Formula	Symmetry	Method	Remark	Volume [Å³ per atom]	observed
ordered Ta₀.₅Nb₀.₅	Cmmm, orthorhombic	PET-OMAD-S (machine-learned potential)	-	17.6	-
Bi₂TiAlO₆ (bismuth titanium aluminum oxide)	I4mm, tetragonal	MACE-MPA-0 (machine-learned potential)	doubtful: it relaxed to a cell whose proportions differ from the given one's by over 8%	13.3	-
Nb₃SeS₅	Cm, monoclinic	rev-vdW-DF2	-	19.9	-
Mg₂HgZnTe₄ (magnesium mercury zinc telluride)	R3m, rhombohedral	DFT (PBE)	-	33.8	-
FeCoNiPt	Imm2	PET-OMat-S (machine-learned potential)	-	12.4	-
AgAu₃Hg₄Te₄I₄	Pm, monoclinic	DFT (PBEsol)	-	32.5	-
Ca₂Si₂As₃Br₃	Cm, monoclinic	PET-OMAD-S (machine-learned potential)	-	26.8	-
BaMoS₄ (barium molybdenum sulfide)	I4₁/a, tetragonal	r2SCAN meta-GGA	-	28.6	-
LuRu3B2	P6/mmm	DFT (PBE)	-	13.1	volume = 12.88 Å³/atom (diffraction)
LiLaGa6	P4/mmm	r2SCAN meta-GGA	-	19.0	-
wurtzite GaN	P63mc	DFT (PBE)	-	11.8	volume = 11.52 Å³/atom (diffraction)
indium(I) iodide (InI)	Cmcm, orthorhombic	DFT-LDA	-	32.9	volume = 37.20 Å³/atom (diffraction)
rock-salt LiCl	Fm-3m	PBE+D3(BJ)	-	16.0	volume = 17.00 Å³/atom (diffraction)
antifluorite rubidium sulfide	-	DFT (PBEsol)	-	37.7	volume = 37.31 Å³/atom (diffraction)
iron (Fe)	Fm-3m, cubic	DFT (PBEsol)	doubtful	9.8	Fe (Im-3m): volume = 11.64 Å³/atom (10 K, diffraction)
cubic barium zirconate	-	rigid-ion Morse (force field)	-	14.8	volume = 14.73 Å³/atom (diffraction)
Pd2SnGe	Pmn21	DFT-LDA	-	17.0	-
intermetallic CuRu₃	Pm-3m, cubic	DFT (PBEsol)	-	13.0	-
VMoGe₄ (vanadium molybdenum germanide)	P2₁/m, monoclinic	PET-MAD-S 1.6 (machine-learned potential)	-	15.3	-
MnBi₂Se₂Te₂	R3m, rhombohedral	PBE+D3(BJ)	-	27.8	-
IrCo2Pt	I-4m2	DFT (PBEsol)	-	12.6	-
ε-Ag₃Sn	Pmmn, orthorhombic	MACE-MPA-0 (machine-learned potential)	-	19.5	volume = 18.49 Å³/atom (diffraction)
wurtzite ZnTe	P63mc	DFT (PBEsol)	-	27.7	volume = 27.59 Å³/atom (diffraction)
Sc₂SbAsSe₄Te₂	Pm, monoclinic	r2SCAN+D3(BJ)	-	26.1	-